Calculated properties

Calculations on CaMgSb2 [Pmmn] with PBEsol yield a lowest ω_opt(Γ) (< 0 if imaginary) of 43.99 cm⁻¹.

Calculations on the (110) face of ScRu2Bi [Fm-3m] (9.1 Å thick) with LDA (remark: doubtful) yield a density of electronic states g(E) within roughly 0.2 eV on either side of the Fermi level of 0.781 states/eV per atom.

Calculations on the Si_Sb defect in Cs2SnSb2 [C2/c] (1-in-12 replacement) with r²SCAN0 yield a calculated widest gap in the density of states around EF of 1.845 eV, a calculated E_LUMO − E_HOMO of 1.845 eV, a total spin magnetic moment of the cell of 1 Bohr magnetons and a largest atomic spin magnetic moment of 0.384 Bohr magnetons.

With r²SCAN+rVV10, we obtain for Cu substituting for Ta in 1T-TaS2 [P-3m1] (1 in 9) a substitutional energy of 2.82 eV.

Calculations on the (100) face of TiRh2Sn [I4/mmm] (6.1 Å thick) with PBEsol yield a density of electronic states g(E) within roughly 0.2 eV on either side of the Fermi level of 0.910 states/eV per atom.

Calculations on the (10-10) face of Mo2GaC MAX phase (7.9 Å thick) with r2SCAN yield a density of electronic states g(E) within roughly 0.2 eV on either side of the Fermi level of 0.745 states/eV per atom.

With PBEsol, we obtain for the Ge_P defect (site 1 of 6) in InAlP2 [Cm] (1-in-18 replacement) (remark: doubtful) a substitutional energy of 1.60 eV.

Calculations on Cd4MnS4Se [I-4] with HSE06 yield a calculated band gap Eg of 1.87 eV.

With EAM (force field), we obtain for Pt2PdNi4 [R3m] a C44 of 53.62 GPa, a νH of 0.351, an isotropic aggregate VP of 4.263 km s⁻¹, a polycrystalline shear wave velocity of 2.042 km s⁻¹ and an elastic Debye temperature θD of 292.2 K.

With HSE06, we obtain for RhAsS [Pca21] a calculated widest gap in the density of states around EF of 1.867 eV and a calculated E_LUMO − E_HOMO of 1.867 eV. In the lab, RhAsS (phase not stated) shows a band gap of 1.2 eV.

Calculations on a sheet of InSbS4 [P2/m] (1-layer slab) with r²SCAN+rVV10 yield an average nearest-neighbour interatomic distance of 2.530 Å, an out-of-plane distance between the outermost atoms of 2.990 Å, a unit cell dimension a of 3.660 Å and a cell length b of 6.374 Å.

Calculations on the (010) face of Ti2V2C3 [C2/m] (7.5 Å thick) with HISS (remark: doubtful: it includes the strain energy of another functional's geometry) yield a specific surface energy of 3.65 J/m^2.

With r2SCAN, we obtain for the Rh_Li defect (site 2 of 2) in Föppl-structure LiO (1-in-16 replacement) a calculated widest gap in the density of states around EF of 1.018 eV and a calculated E_LUMO − E_HOMO of 0.000 eV. As measured, undoped LiO (P63/mmc) has an optical gap of 3.0 eV (powder, 295 K, UV/Vis diffuse reflectance).

With r²SCAN+SOC, we obtain for the (11-20) face of WTiSiC3 [P3m1] (4.7 Å thick) (remark: doubtful: the gap is so narrow that the bands may be crossed or inverted) a calculated minimum direct band gap of 0.145 eV.

Calculations on the neutral Mo_Ti defect (site 2 of 2) in Ti2MoAl5 [P4/mmm] (32-atom supercell, elemental reference states) with HSE06 (remark: doubtful: it includes the strain energy of another functional's geometry) yield a formation energy E_f of 0.44 eV.

With LDA, we obtain for a sheet of PbAt2 [R-3m] (2-layer) a hole effective mass mh* harmonically averaged over directions of 0.987 mₑ.